Calculated properties

- Cr (Im-3m), (001) surface plane, 12.7 Å film: vdW-DF2 (remark: doubtful) net magnetic moment 0.42 μB per atom
- GeCr2SiSe6 (R3), 2D sheet, 2 layers: LDA net magnetic moment 0.60 μB per atom
- CrCo2Al (Fm-3m), (110) surface plane, 8.0 Å film: optB86b-vdW (remark: doubtful) net magnetic moment 0.37 μB per atom
- CoAgCu (P3m1), (11-20) surface plane, 4.0 Å film: GGA-PBEsol (remark: not the ground state) net magnetic moment 0.62 μB per atom
- calcite-type VBO3: GGA-PBE net magnetic moment 0.40 μB per atom [expt.: saturation moment per atom 0.362 μB (single crystal, static magnetisation)]
- ThCr2Si2-type LaCo2P2 (I4/mmm): r²SCAN net magnetic moment 0.23 μB per atom [expt.: saturation moment per atom 0.16 μB]
- rutile VO2: PBEsol+U net magnetic moment 0.33 μB per atom
- LiFeAs (P4/nmm), (100) surface plane, 3.8 Å film: GGA-PBEsol net magnetic moment 0.73 μB per atom
- CoPt (R-3m), (11-20) surface plane, 9.3 Å film: LDA net magnetic moment 1.10 μB per atom
- AgCrP2Se6 (C2): GGA-PBE net magnetic moment 0.30 μB per atom
- HfNb2VO8 (P2/m): LDA net magnetic moment 0.21 μB per atom
- CrMnAlSb (P2_1), (001) surface plane, 9.9 Å film: r2SCAN+rVV10 net magnetic moment 1.62 μB per atom
- MnS (Fm-3m): GGA-PBE (remark: not the ground state) net magnetic moment 2.07 μB per atom
- FeCoPtNi (R3m): r²SCAN net magnetic moment 1.47 μB per atom [expt.: Fe0.25Co0.25Ni0.25Pt0.25 (alloy, Fm-3m): saturation moment per atom 1.456 μB (50 K, isothermal magnetization curve)]
- MoFe2B4 (Immm): r²SCAN net magnetic moment 0.29 μB per atom
- tapiolite FeTa2O6, (100) surface plane, 9.6 Å film: GGA-PBEsol net magnetic moment 0.44 μB per atom
- gamma-Ni, (001) surface plane, 13.9 Å film: GGA-PBE net magnetic moment 0.65 μB per atom
- hcp Co, (0001) surface plane, 4.0 Å film: GGA-PBEsol net magnetic moment 1.64 μB per atom
- MoNiSi (F-43m), (110) surface plane, 7.9 Å film: GGA-PBE net magnetic moment 0.21 μB per atom
- NaCoOTe (R3m): GGA-PBEsol net magnetic moment 0.48 μB per atom
- CoNi (R-3m), (10-10) surface plane, 5.6 Å film: GGA-PBEsol (remark: doubtful) net magnetic moment 1.24 μB per atom
- orthorhombic CrAs: LDA net magnetic moment 1.24 μB per atom [expt.: CrAs (zincblende, F-43m): saturation moment per atom 1.5 μB (film, 300 K, epitaxial on GaAs(001), field in plane, SQUID magnetometry)]
- MnZn4Se5 (R3m): AM05 net magnetic moment 0.50 μB per atom
- MnZn (Pm-3m), (110) surface plane, 12.7 Å film: LDA (remark: not the ground state) net magnetic moment 1.42 μB per atom